Computed values

Formula & Symmetry & Case & Theory & Remark & Result & experiment \\
\hline
TaW & - & (010) thin film, approx. thickness: 12 Å, orientation: {110} (parent cubic basis), substitution: Ti for outermost Ta & DFT (LDA) & - & magnetic moment per atom 0.00 μB/atom & - \\
monoclinic In₅Al₃P₇As & Cm, monoclinic & - & SevenNet-0 (machine-learned potential) & - & bulk modulus B_0 64 GPa & - \\
Hf2WTiC4 & C2/m & (010) surface, 4.8 Å film & DFT-PBE & - & work function 3.81 eV & - \\
B2 CoAl & Pm-3m & (110) surface, 6.0 Å film & DFT-r2SCAN & - & work function 4.87 eV & - \\
BiSbSeTe₂ & - & freestanding sheet & HSEsol & doubtful & electron affinity χ 4.87 eV & - \\
MgO & Fm-3m & (110) surface, 19.3 Å film & DFT-r2SCAN & - & specific surface energy 2.48 J/m^2 & MgO (Fm-3m): mean surface energy 1 J/m² (298 K) \\
β-Si3N4 & P63/m & - & DFT-PBE & doubtful: it includes the strain energy of another functional's geometry & formation energy -1.10 eV/atom & formation enthalpy -828 kJ/mol (powder, 298.15 K, fluorine combustion calorimetry) \\
rhombohedral CuRh₂N₂Cl₂ & R3m, rhombohedral & - & AM05 & - & average DOS within approximately ±0.4 eV of the Fermi level 0.432 states/eV per atom & - \\
monoclinic Al₄GeO₈ & C2/m, monoclinic & tin on the aluminum site (6-fold site), 1-in-8 replacement & DFT-r2SCAN & - & a-axis lattice constant 12.04 Å; lattice constant b 2.984 Å; c-axis lattice parameter 9.315 Å; ⟨d⟩ from the doped site to its 6 NNs 2.163 Å; relative change in mean atomic volume 6.735 % & - \\
rutile vanadium dioxide (001) & P4₂/mnm, tetragonal & film 5.6 angstroms in thickness & DFT-PBEsol & - & computed band-gap energy 0.00 eV & bulk VO2 (phase not stated): band gap 0.6 eV (insulating phase) \\
rhombohedral Zr₃Ge₃N₈ & R3, rhombohedral & neutral nitrogen vacancy (next to 1 Ge and 2 Zr), supercell of 28 atoms & DFT (LDA) & - & total magnetic moment per cell 0.991 μB; maximum site-projected spin moment 0.400 μB & - \\
trigonal Cd₂HgSeTe₂ & P3m1, trigonal & - & PET-MAD-S 1.6 (machine-learned potential) & - & atomic volume 33.2 Å³/atom & - \\